Computed values

HSE06 gives La3 O2 Sn1 in Fmmm, #69 a theoretical VBM–CBM gap of 0.00 eV.

BLYP gives Ta1 Ti2 in Cmmm, #65 (remark: doubtful: it includes the strain energy of another functional's geometry) a ΔE$_f$ of 0.10 eV/atom.

r2SCAN predicts that I4 In1 Na1 Rb2 in P2/m, #10 has a unit-cell edge length a of 8.664 Å, a unit-cell parameter b of 4.985 Å, a cell length c of 8.712 Å, a mass per unit volume of 3.814 g/cm³, a mean NN distance of 3.451 Å and a conventional-cell β of 109.2 degrees.

PBEsol gives Pd2In3 in P-3m1 a ρ$_{ph}$(300 K) in the ab plane of 8.002 μΩ-cm, an e-ph resistivity at room temperature (I ∥ c) of 12.44 μΩ-cm, an electron-phonon coupling constant λ of 0.240 and a mean free path of electrons at room temperature of 16.65 nm.

r2SCAN+D3(BJ) gives α-quartz germanium dioxide in P3$_1$21, #152 (+1.5% isotropic strain within the (0001) plane) (remark: without LO-TO splitting) a highest-frequency Γ mode without LO–TO splitting of 946 1/cm. In the lab, unstrained GeO2 (P3121) shows a highest zone-centre phonon of 960 cm⁻¹ (Raman).

HSE06 predicts that H2 Hf1 S1 in R3m, #160 has a theoretical VBM–CBM gap of 1.04 eV.

PBEsol predicts that ordered In$_{0.6}$Ga$_{0.4}$P$_{0.4}$Sb$_{0.6}$ in R3m, #160 has a ΔE$_f$ of -0.04 eV/atom.

r2SCAN gives base-centered orthorhombic (BCO) NiTi (-1.5% isotropic strain within the (001) plane) a volume of 13.3 Å3/atom. In experiments on unstrained NiTi (P21/m), the volume is 13.69 Å³/atom (diffraction).

PBEsol gives Al1 Pt2 Rh1 in P4/mmm, #123 a ΔE$_f$ of -0.64 eV/atom.

HSE06 predicts that Al1 As1 In4 N2 Sb2 in Cm, #8 (remark: doubtful: it includes the strain energy of another functional's geometry) has a ΔE$_f$ of -0.02 eV/atom.

PBEsol gives Au2HgSnSSe3 in Cm (remark: doubtful) a mean NN distance of 2.474 Å.

CAM-B3LYP predicts that Al1 In1 S5 Se1 Zn3 in R3, #146 has a theoretical VBM–CBM gap of 5.55 eV.

AM05 gives Sr2SnSe3 in P-3m1 an electron effective mass m* of 0.24 m0.

PBEsol predicts that ordered HgGe$_{0.5}$Si$_{0.5}$Sb$_2$ in I$\bar{4}$, #82 has a bulk elastic modulus of 50 GPa.

r2SCAN predicts that Ag1 Ga1 Mg2 Se4 in I$\bar{4}$2m, #121 (remark: doubtful) has a directionally averaged hole effective mass (harmonic mean) of 0.591 m0.

AK13 predicts that Cl1 O2 Rb1 in Cmcm, #63 (using the KO$_2$Cl cell parameters) has a ⟨ε$_∞$⟩ of 2.384 and an orientationally averaged refractive index in the long-wavelength limit of 1.544.

LDA gives Pb2 S2 Sn1 Te1 in P$\bar{3}$m1, #164 (at a pressure of 2 GPa) a volume of 25.6 Å3/atom.

HSE06 gives Ga1 In2 N5 Y2 in R$\bar{3}$m, #166 a theoretical lowest direct bandgap of 2.451 eV.

r2SCAN+D3(BJ)-ATM predicts that Li3TaO4 in C2/m has a static dielectric constant ε$_0$ of 32.4.

optB88-vdW predicts that AuIn2 in Fm-3m (+1.5% uniaxial strain along [110], other dimensions held) has an electronic DOS in a window of about ±0.2 eV centered on the Fermi energy of 0.356 states/eV per atom, an average v$_F$ of 11.80 10⁵ m/s, an E$_{strained}$ − E$_{unstrained}$ of 1.472 meV per atom and a longitudinal stress in uniaxial tension (+) or compression (−) of 1.166 GPa.

PBEsol predicts that BaSnO3 in R-3c (remark: doubtful: the cell may not be fully relaxed) has a ⟨ε$_∞$⟩ of 4.962. In the lab, BaSnO3 (cubic perovskite, Pm-3m) shows an electronic permittivity of 4.3 (single crystal, 300 K, spectroscopic ellipsometry).

PET-OMat-S (machine-learned potential) predicts that Al3 Cu2 in P$\bar{3}$m1, #164 (remark: without LO-TO splitting) has a highest-frequency Γ mode without LO–TO splitting of 344 1/cm.

rev-vdW-DF2 predicts that Sn3Ge4C in P3m1 (at 1.5 GPa) has a theoretical VBM–CBM gap of 0.00 eV.

PBEsol gives Au1 Br1 O2 Sr2 in R$\bar{3}$m, #166 (remark: doubtful) a directionally averaged hole effective mass (harmonic mean) of 5.801 m0.